Computed values

With r2SCAN0, we obtain for the point defect Hf(Y) in scheelite LiYF₄ (1 out of 4) a theoretical maximum bandgap in the neighbourhood of the Fermi energy of 7.945 eV, a theoretical electronic gap between occupied and empty levels of 3.356 eV, a net spin magnetisation per cell of 1 Bohr magnetons and a largest atomic spin magnetic moment of 0.525 Bohr magnetons. Measurements on undoped LiYF4 (I41/a) find an optical gap of 10.5 eV (host band transition energy).
With hybrid DFT (HSE06), we obtain for CdF₂ [P4₂/mnm] a theoretical maximum bandgap in the neighbourhood of the Fermi energy of 4.947 eV and a theoretical electronic gap between occupied and empty levels of 4.947 eV. When CdF2 (Fm-3m) is measured, the band gap is 7.8 eV (an indirect gap, at an unstated temperature).